At the PBE level, Zn₃P₂O₈ (space group C2/c) (uniaxial [001] strain of +1.2%) shows a lattice constant a of 8.334 Å, a lattice constant b of 5.637 Å, a lattice constant c of 15.81 Å, a density of 3.565 g/cm³, a mean distance to the nearest neighbour of 1.636 Å and a shortest distance from P to its first shell of neighbours of 1.526 Å. In the lab, Zn3P2O8 (C2/c) shows a = 8.14, b = 5.63, c = 15.04 Å (on the paper's own axes). In the lab, unstrained Zn3P2O8 (monoclinic, C2/c) shows a density of 3.83 g/cm³.

At the PBE level, tetragonal hafnium dioxide (at 12 gigapascals) shows a calculated band gap of 4.48 eV. Experiment gives HfO2 (phase not stated) at ambient pressure a band gap of 5.8 eV.

At the optB88-vdW level, Mg3SSe2 (space group I-4m2) (remark: without LO-TO splitting) shows a highest zone-center phonon of 360 cm⁻¹.

At the HSE06 level, a 2D form of CdNi₂Br₆ (in-plane uniaxial ε = +2%, ⊥ shortest lattice translation) shows a largest spin moment on one atom of 1.581 μB.

According to MACE-MPA-0 (machine-learned potential), CdNaO₂ (space group P4/mmm) has a bulk modulus of 77 GPa.

At the rev-vdW-DF2 level, ScGe2SbTe5 (space group P3m1) (-0.5% biaxial strain in the (0001) plane) shows a strain normal to the (0001) plane of 0.416 %.

According to PBE, Pd2Na (space group P63/mmc) (+2.4% biaxial strain in the (0001) plane) has a lattice constant a of 5.504 Å, a lattice constant c of 17.30 Å, a density of 6.902 g/cm³, a mean distance to the nearest neighbour of 2.838 Å, a shortest distance from Pd to its first shell of neighbours of 2.671 Å and a longest distance from Pd to its first shell of neighbours of 2.787 Å.

At the r2SCAN level, AlF3 (space group Pm-3m) (+2% biaxial strain in the (001) plane, other dimensions held) shows a calculated band gap of 8.31 eV. As measured, unstrained AlF3 (R-3c) has a band gap of 11.0 eV (approximate value).